r2SCAN meta-GGA predicts that rock-salt niobium carbide (space group Fm-3m, No. 225) has a DOS at the Fermi level of 0.354 states/eV per atom and a mean Fermi speed of 8.479 10⁵ m/s.

MACE-MPA-0+D3(BJ) (machine-learned potential) gives octalithium stannate (space group P6_3cm, No. 185) an elastic tensor component C44 of 52.41 GPa, a polycrystalline Poisson's ratio ν (Hill average) of 0.269, a longitudinal sound speed in the polycrystalline material of 6.881 km/s, a S-wave velocity of the polycrystalline material of 3.865 km/s and an elastic-constant Debye temperature TD of 595.5 K.

DFT (PBE) predicts that TiNbCo4 (space group Pmma, No. 51) (+0.8% biaxial strain in the (010) plane) has a magnetization M of 0.2 μB/atom.

In the lab, Ga2Cu (P4/mmm) shows a volume of 15.59 Å³/atom (diffraction). PET-OMat-S (machine-learned potential) gives theta-Ga2Cu (space group P4/mmm) a cell volume per atom of 17 Å^3/atom.